Compound, Symmetry, Case, Functional, Remark, Computed band-gap energy [eV], lab value
Na₂ReBr₆, -, 2D sheet, DFT-HSE06, -, 2.89, -
Cs3TeF, Pm-3m, -, DFT-PBE, -, 2.09, -
BiSbSTe2, R3m, "sheet, 1 layer", DFT-HSE06, -, 1.25, -
cubic ZrC, -, -, DFT-PBE, -, 0.00, -
thortveitite-type Cd₂As₂O₇, -, "(110)-oriented surface, thickness t = 11.1 Å", DFT-PBE, -, 1.89, -
cubic ZnSe, -, "(110)-oriented surface, thickness t = 15.9 Å", HSE06@PBE, -, 2.64, bulk ZnSe (F-43m): band gap 2.82 eV
NbW2MoSi8, Cmmm, "(010) surface, 4.0 Å film", DFT-PBE, -, 0.00, -
HfO₂, -, "(100)-oriented film, thickness ~7 Å, Se replacing the outermost O atoms", DFT-r2SCAN, -, 0.00, -
Mg2Ag, -, "(001) film, about 10 Å thick, with Zn for the outermost Mg", PBE+D4, -, 0.00, -
Pb₄SnSe₄Te, #160, -, DFT-HSE06, -, 0.56, "Pb4SnSe4Te (alloy, Fm-3m): band gap 0.14 eV (300 K, handbook value)"
CdTe, -, "(110)-oriented film, thickness ~9 Å, S replacing the outermost Te atoms", DFT-PBE, -, 0.95, -
zinc-blende GaP, F-43m, "(110) surface, 17.3 Å film", HSE06@PBE, -, 1.70, "bulk GaP (zincblende, F-43m): band gap 2.25 eV (indirect)"
GaB₃N₃As, #8, "2D sheet, 1-layer-thick film", HSE06@PBE, -, 1.36, -
CdZnGeO4, Pmma, -, HSE06@PBE, -, 2.37, -
InGaSb₂, #156, "(112̄0)-oriented surface, thickness t = 6.7 Å", DFT-PBEsol, -, 0.49, "bulk Ga0.5In0.5Sb (alloy, F-43m): band gap 0.34 eV"
chalcopyrite CuGaSe₂, -, "(110)-oriented surface, thickness t = 6.0 Å", DFT-HSE06, -, 1.66, "bulk CuGaSe2 (chalcopyrite, I-42d): band gap 1.73 eV (low temperature)"
Pb₂SnS₂Se, #8, "(010)-oriented surface, thickness t = 4.3 Å", PBE0@PBE, -, 2.74, -
Fe₃Ni₂, #71, -, DFT (LDA), -, 0.00, -
Mg₂PCl, #156, "(112̄0)-oriented surface, thickness t = 5.9 Å", HSE06@PBE, -, 1.89, -
TiSnS₄, -, 2D sheet, DFT-r2SCAN, -, 0.41, -
Te5Se, C2, -, PBE+D3(BJ), doubtful: the gap is so narrow that the bands may be crossed or inverted, 0.07, -
InGaTe₂, #166, "(112̄0)-oriented surface, thickness t = 6.4 Å", DFT-r2SCAN, -, 0.00, -
In₂SeS, #160, -, PBE+D3, -, 0.47, -
PtPdSi2, Pmc21, "(010) surface, 5.9 Å film", DFT-PBE, -, 0.00, -